crystal & space group & case & functional & result & lab value \\
\hline
LuTaO4 (lutetium tantalum oxide) & I41md & - & PBE & effective mass of electrons 1.05 m0 & - \\
LaNbS4 (lanthanum niobium sulfide) & I-4m2 & at 3 GPa & PBEsol & cell volume per atom 25.8 Å³/atom & - \\
Pd4GeSi3 & R3 & - & MACE-MPA-0 (machine-learned potential) & heat of formation -0.38 eV/atom & - \\
CaCrSiO5 & C2/c & - & r2SCAN & largest local spin magnetic moment μ_spin 2.180 μB & - \\
CdCl2 & R-3m & +1% biaxial strain in the (0001) plane & PBE+D3 & cell volume per atom 25.7 Å³/atom & unstrained CdCl2 (R-3m): volume 24.94 Å³/atom (diffraction) \\
KHgAs3O6 & R3 & - & r2SCAN & calculated minimum direct energy gap 2.245 eV & - \\
TaCrAl10 intermetallic & P312 & - & PET-OMat-S (machine-learned potential) & heat of formation -0.13 eV/atom & - \\
KAl4O6I & P6/mmm & - & LDA & cell volume per atom 18.9 Å³/atom & - \\